Computed values

According to PBEsol, MgAg3 (P63/mmc, #194) has an average volume per atom of 17.0 A^3/atom. When MgAg3 (Pm-3m) is measured, the volume is 17.34 Å³/atom (diffraction).
According to HSE06, Ba2MgCu (R3m, #160) has an average volume per atom of 43.2 A^3/atom.
At the PET-OMat-S (machine-learned potential) level, Ni4Mg2In5Sn (P-42m, #111) shows an average volume per atom of 19.9 A^3/atom.
According to HSE06, HfNb2Mo (Cmmm) has an average volume per atom of 18.3 A^3/atom.
At the HISS level, Hf2GaSb3 (P-4m2, #115) (at 3 GPa) shows an average volume per atom of 21.2 A^3/atom.
According to PBEsol, ZrNH (F-43m, #216) has an average volume per atom of 10.3 A^3/atom.
According to BLYP, chromium(II) sulfide (P63/mmc, #194) (remark: not the ground state; doubtful) has an average volume per atom of 16.9 A^3/atom. In the lab, CrS (P63/mmc) shows a volume of 14.81 Å³/atom (diffraction).
According to PBEsol, Zn5SSe3Te (R3m, #160) has an average volume per atom of 18.6 A^3/atom.
At the MS1 level, In6PN4Sb (P3m1, #156) shows an average volume per atom of 19.9 A^3/atom.
According to r2SCAN+SOC, GaB3P3Sb (Cm) has an average volume per atom of 15.2 A^3/atom.
At the r2SCAN level, Ag2InGaSeTe3 (P1) shows an average volume per atom of 30.8 A^3/atom.
At the optB88-vdW level, tetragonal rutile tin dioxide ((100) biaxial strain, ε = +2%) shows an average volume per atom of 12.6 A^3/atom. Experimentally, unstrained SnO2 (P42/mnm) has a volume of 11.91 Å³/atom (diffraction).
At the PBEsol level, cubic antiperovskite Ca3GeO (Pm-3m) shows an average volume per atom of 20.4 A^3/atom. In the lab, Ca3GeO (Pm-3m) shows a volume of 21.14 Å³/atom (diffraction).
According to PBEsol+SOC, LaAlH6 (Fm-3m) has an average volume per atom of 15.8 A^3/atom.
According to PET-MAD-S 1.6 (machine-learned potential), Ba4SrAu2S7O (Cm, #8) ((100) biaxial strain, ε = +3%) has an average volume per atom of 27.2 A^3/atom.
According to GFN1-xTB (tight binding), In2AlP2As (P3m1) (-4.5% biaxial strain in the (0001) plane) has an average volume per atom of 23.3 A^3/atom.
According to HSE06, EuOH (R-3m, #166) has an average volume per atom of 13.4 A^3/atom.
At the LDA level, hexagonal tungsten carbide (P-6m2, #187) shows an average volume per atom of 10.1 A^3/atom. Experiment gives WC (P-6m2) a volume of 10.38 Å³/atom (300 K, diffraction).
According to rVV10, AuC2N3 (Cmcm, #63) ((001) biaxial strain, ε = -2.4%) has an average volume per atom of 13.6 A^3/atom.
At the HSE06 level, MgZn2In2Se6 (P1, #1) ((100) biaxial strain, ε = +2%) shows an average volume per atom of 27.5 A^3/atom.
At the PBEsol level, gallium niobate (P21212, #18) shows an average volume per atom of 10.7 A^3/atom. Measurements on GaNbO4 (C2) find a volume of 12.59 Å³/atom (diffraction).
According to OFR2, TiTaB2 (Amm2, #38) has an average volume per atom of 10.8 A^3/atom.
At the r2SCAN level, ScZr2MgN (P4/mmm, #123) ((001) biaxial strain, ε = +0.8%) shows an average volume per atom of 18.5 A^3/atom.
According to LDA, YAlI4 (C2/m, #12) has an average volume per atom of 37.1 A^3/atom.
At the r2SCAN+SOC level, CaBi (P63/mmc, #194) ((0001) biaxial strain, ε = +1.6%) shows an average volume per atom of 35.6 A^3/atom.
At the PBEsol level, 4H-silicon carbide (P63mc, #186) ((11-20) biaxial strain, ε = -0.5%) shows an average volume per atom of 10.3 A^3/atom. Experiment gives unstrained SiC (R3m) a volume of 10.36 Å³/atom (diffraction).
At the PBEsol level, PdPtBr6 (R-3, #148) shows an average volume per atom of 24.3 A^3/atom.
According to HSE06, TiNiIrAl (F-43m, #216) (at 8 GPa) has an average volume per atom of 13.0 A^3/atom.
At the LDA level, wurtzite gallium phosphide (P63mc, #186) ((11-20) biaxial strain, ε = -1.5%) shows an average volume per atom of 19.7 A^3/atom. Experiment gives unstrained GaP (F-43m) a volume of 20.24 Å³/atom (diffraction).
At the r2SCAN level, NiZnGa (Imma, #74) shows an average volume per atom of 14.8 A^3/atom.
At the HSE06 level, CaVO2H (P4/mmm, #123) (remark: not the ground state; doubtful) shows an average volume per atom of 10.1 A^3/atom.
At the r2SCAN50+SOC level, MgZn2CdTeSSe2 (Pm, #6) shows an average volume per atom of 25.4 A^3/atom.